Calculated properties

- rhombohedral Be3TaBO7 (space group R3m, No. 160): DFT (r2SCAN) ion-clamped dielectric constant 3.49, lowest zone-center optical phonon frequency 191 1/cm, maximum phonon frequency ω_max at Γ (with NAC) 1111 1/cm
- MgO2 (space group Pa-3): hybrid DFT (HSE06) calculated bandgap 6.38 eV [measured: MgO2 (Pa-3): optical gap 4.41 eV (nanostructure, UV-Vis absorption)]
- cubic Cd4B6O13 (space group I-43m, No. 217): DFT (r2SCAN) atomic volume 10.3 Å^3/atom
- Mg(ClO2)2 (space group P-1): r²SCAN+rVV10 ρ_calc 2.81 g cm⁻³, energy above the convex hull of competing phases 225 meV atom⁻¹, cohesive energy 3.03 eV/atom